With vdW-DF3-opt2, we obtain for W4In3Se11 (P321) a volume of 23.8 Å³ per atom.
Calculations on Ga4Be3Si3B2N12 (Pc) with HSE06 hybrid DFT yield a volume of 8.7 Å³ per atom.
With HSE06 hybrid DFT, we obtain for Zn3MgO4 (Cm) a volume of 11.9 Å³ per atom.
Calculations on Nb5Ru3O16 (P1) with r2SCAN meta-GGA yield a volume of 11.2 Å³ per atom.
Calculations on Cu2Si2O5 (C2) with r2SCAN meta-GGA yield a volume of 15.9 Å³ per atom.
With r2SCANh, we obtain for Al6Cd6Cu6GeS17 (Cm) a volume of 20.7 Å³ per atom.
With r2SCAN meta-GGA, we obtain for Sn2W2VTa4 (I4/mmm) a volume of 18.0 Å³ per atom.
Calculations on V2AlCa2O9 (P21/m) with r2SCAN+U yield a volume of 12.5 Å³ per atom.
With r2SCAN meta-GGA, we obtain for Mg3Te2I2 (R-3m) a volume of 30.5 Å³ per atom.
Calculations on AgMg23W7TcO48 (P1) with r2SCANh yield a volume of 10.2 Å³ per atom.
With HSE06 hybrid DFT, we obtain for CdI2-type GeI2 (P-3m1) a volume of 39.8 Å³ per atom. As measured, GeI2 (P-6m2) has a volume of 32.94 Å³/atom (diffraction).
With r2SCANh, we obtain for Ca23HgSb8(BO3)8 (P1) a volume of 18.5 Å³ per atom.
Calculations on Rb2SrPbF6 (P21/c) with r2SCAN+U yield a volume of 20.5 Å³ per atom.
Calculations on Bi3LuO6 (P1) with r2SCAN+U yield a volume of 16.6 Å³ per atom.
Calculations on Sc15Pd4Al5 (R3m) with r2SCAN meta-GGA yield a volume of 20.7 Å³ per atom.
Calculations on Pb2PtSn3O12 (P2/c) with r2SCAN+rVV10 yield a volume of 12.2 Å³ per atom.
Calculations on TiGa7AuMg15Ag8S32 (P1) with r2SCANh yield a volume of 22.2 Å³ per atom.
With r2SCAN meta-GGA, we obtain for Ba2Cu2SO4Se2 (C2) a volume of 18.2 Å³ per atom.
With r2SCAN meta-GGA, we obtain for TaHfSc2N4 (P4/mmm) a volume of 11.1 Å³ per atom.
With r2SCAN+rVV10, we obtain for PbHgS2 (R-3m) a volume of 23.2 Å³ per atom.
With HSE06 hybrid DFT, we obtain for VTaO4 (I-4m2) a volume of 12.2 Å³ per atom.
With r2SCAN meta-GGA, we obtain for AlTaSi (Fdd2) a volume of 15.3 Å³ per atom.
Calculations on IrIn15La16O48 (P-1) with r2SCANh yield a volume of 13.9 Å³ per atom.
With r2SCANh, we obtain for In2Ca8O11 (Cmcm) a volume of 13.4 Å³ per atom.